Crystal & Space group & Functional & Volume [Å³ per atom] & expt. \\
\hline
Ge & P42/mnm & DFT (PBEsol) & 26.0 & Ge (Fd-3m): volume = 22.63 Å³/atom (diffraction) \\
calcium indium oxide (Ca3In4O9) & R32 & DFT (PBEsol) & 13.8 & - \\
Mg2SnSiAs4 & I-4 & HSE12 & 25.2 & - \\
Co7Pt3 & C2/m & SevenNet-0 (machine-learned potential) & 12.5 & - \\
Sc8P2TeSeS4 & C2/m & r2SCAN meta-GGA & 19.5 & - \\
Rb-Zn-Pb-Sn compound Rb4Zn2PbSn & Amm2 & r2SCAN meta-GGA & 39.9 & - \\
Sc3AsTe & P2_1/m & r2SCAN meta-GGA & 22.7 & - \\
vanadium iron sulfide (VFe4S4) & I4/m & DFT (PBEsol) & 12.5 & - \\